Computed values

formula & space group & system & functional & calculated band gap [eV] & experiment \\
\hline
Fe4Al3Si & P4/mmm & no spin & r²SCAN & 0.00 & - \\
Nb-Fe-Al compound NbFeAl & Amm2 & - & r²SCAN & 0.00 & - \\
beta-Ge$_{3}$N$_{4}$ & P6$_{3}$/m & - & HSE06 & 3.70 & - \\
RbCu2S3 & Cmcm & - & HSE06 & 0.00 & - \\
Sc$_{2}$TiO$_{5}$ (scandium titanium oxide) & Cmc2$_{1}$ & - & HSE06 & 4.98 & - \\
Rb$_{2}$SiTe$_{4}$ & P2$_{1}$/c & - & HSEsol & 2.36 & - \\
Pd$_{2}$Se$_{3}$ (palladium selenide) & R$\bar{3}$m & - & optB86b-vdW & 0.00 & - \\
magnesiochromite (Cr$_{2}$MgO$_{4}$) & - & - & PBEsol & 1.64 & Cr2MgO4 (Fd-3m): band gap 2.98 eV (nanostructure) \\
Sr$_{2}$Pd$_{3}$Si$_{5}$ (strontium palladium silicide) & Ibam & - & HSE06 & 0.00 & - \\
CuIn2AsS2 & I-4m2 & - & HSE06 with spin-orbit coupling & 0.66 & - \\
NaTlS$_{3}$ (sodium thallium sulfide) & Cmc2$_{1}$ & - & r²SCAN+rVV10 & 0.80 & - \\
SnHgAg$_{2}$Se$_{2}$S$_{2}$ & C2 & - & G0W0 with spin-orbit coupling & 0.51 & - \\